DFT results

| compound | space group | case | method | remark | formation energy [eV per atom] | measured |
|---|---|---|---|---|---|---|
| Pb2I3Br | P-3m1, No. 164 | - | DFT-PBEsol | - | -0.68 | - |
| Sn2HfTe6 | C2/m, No. 12 | - | vdW-DF | doubtful: it includes the strain energy of another functional's geometry | -0.27 | - |
| Zn3STe2 | P1, No. 1 | - | DFT-r2SCAN | - | -0.49 | - |
| As2O2Se | I4/mmm, No. 139 | - | RPA@r2SCAN | - | -0.50 | - |
| MgSc2SiSe6 | R-3 | - | OFR2 | - | -1.17 | - |
| LaRu2Zn2C | P4/mmm | - | r2SCAN+rVV10 | - | -0.34 | - |
| PdHf | P4/nmm, No. 129 | - | PET-MAD-S 1.6 (machine-learned potential) | - | -0.61 | PdHf (Cmcm): formation enthalpy = -134.8 kJ/mol (high-temperature mixing calorimetry at 1400 K) |
| MnPt2 | Pnma | - | TM | doubtful: it includes the strain energy of another functional's geometry | -0.39 | - |
| NiLa2S4 | Fmmm, No. 69 | - | r2SCAN+rVV10 | doubtful: it includes the strain energy of another functional's geometry | -1.97 | - |
| La2NiSi3 | P-62m | - | DFT-r2SCAN | - | -0.71 | - |
| NiAu6Fe2 | C2/m, No. 12 | - | mBEEF | doubtful: it includes the strain energy of another functional's geometry | -0.02 | - |
| PtIrBa2S6 | Fm-3m, No. 225 | - | LAK | - | -0.84 | - |
| Pb4Hg2SeTe5 | P3m1, No. 156 | - | DFT-HSE06 | - | -0.29 | - |
| MgSnP2O8 | C2/m | - | DFT-r2SCAN | - | -2.48 | - |
| MoTiHf2N2 | Amm2, No. 38 | - | PET-OMat-S (machine-learned potential) | - | -1.10 | - |
| rhombohedral AlLaO3 | - | - | DFT-PBEsol | - | -3.45 | formation enthalpy = -1801.6 kJ/mol (perovskite, 298 K) |
| Ga3AlAs4 | P3m1 | - | DFT-PBEsol | - | -0.34 | - |
| NbAu3S2Se2 | Cmm2, No. 35 | - | PET-OMat-S (machine-learned potential) | - | -0.35 | - |
| In6Ti6P2N | C2/m, No. 12 | - | DFT-PBEsol | - | -0.70 | - |
| AlZn7Ba2 | P-4m2, No. 115 | - | PET-OMat-S (machine-learned potential) | - | -0.20 | - |
| WSeTe | P1, No. 1 | - | r2SCAN+D3(BJ) | doubtful: it includes the strain energy of another functional's geometry | -0.30 | - |
| FeLaC2 | Cc, No. 9 | - | r2SCAN+rVV10 | doubtful: it includes the strain energy of another functional's geometry | -0.25 | - |
| TiAlCu3 | R3m | R3m order with 50% unlike pairs | DFT-r2SCAN | - | -0.15 | - |
| ZnTe | P6_422, No. 181 | - | PBEsol+D3(BJ) | - | -0.23 | ZnTe (F-43m): formation enthalpy = -28.5 kcal/mol, or -0.618 eV/atom (298 K) |